First-principles data

compound; space group; system; observed; method; volume [Å³/atom]
Pb2TiSnO6; P4mm; -; -; DFT-PBEsol; 13.0
ScGa3O6; R3; -; -; DFT-r2SCAN; 10.1
NiPdSi2; P21; (100) plane strained biaxially by +3%; -; DFT-r2SCAN; 13.0
ordered W0.25Mo0.75Se2; Pmm2; (010) plane strained biaxially by -2.4%; -; rev-vdW-DF2; 19.8
InAlSb2; P-4m2; +1% biaxial strain in the (110) plane; -; revTPSS; 32.4
ordered Ta0.8Nb0.2N; Amm2; (001) plane strained biaxially by -3%; -; DFT-PBEsol; 10.2
ScGaO3; R3c; pressurized to 5 GPa; -; CHGNet 0.3.0 (machine-learned potential); 10.6
Ni4Hg3Sn3; P2/m; -; -; DFT-PBE; 18.5
V3Co; Pm-3n; -; -; PET-OMat-S (machine-learned potential); 12.5
Tm3FeCo2Si6; Immm; -; -; DFT-PBE; 15.4
Cs6CoZnCl10; I-42m; -; -; DFT-PBEsol; 33.1
AuCuO2; R-3m; -; -; MACE-MPA-0 (machine-learned potential); 14.6
Sn2Pb3Si3; Pm; -; -; DFT (LDA); 28.5
InGaSeTe; R3m; (0001) plane strained biaxially by -3%; -; SevenNet-0+D3(BJ) (machine-learned potential); 28.2
CsKH6PbO6; R3; -; -; SevenNet-0 (machine-learned potential); 12.6
Pt3Cd3Ge2; Pmm2; -; -; DFT-PBEsol; 18.1
FeCr2S2Se2; C2/m; +0.8% biaxial strain in the (001) plane; -; MACE-MPA-0 (machine-learned potential); 18.0
Pb2NbTiO6; P4/mmm; -; -; SevenNet-0 (machine-learned potential); 13.3
CdMnO2; R-3m; pressurized to 5 GPa; -; SevenNet-l3i5 (machine-learned potential); 12.0
fluorite-type magnesium fluoride; -; under uniaxial strain of -3% in the [110] direction; unstrained MgF2 (P42/mnm): volume = 10.88 Å³/atom (diffraction); PET-OMAD-S (machine-learned potential); 10.0
B5N3As2; R3m; -; -; PET-MAD-S 1.6 (machine-learned potential); 8.8
Y2CuMn3Ge4; Pmm2; -; -; DFT-PBE; 17.1
Sn2PO4Cl; Ama2; -; volume = 17.37 Å³/atom (diffraction); DFT-PBEsol; 17.3
ordered InP0.5As0.5; P3m1; (0001) plane strained biaxially by +3%; -; DFT-PBEsol; 27.9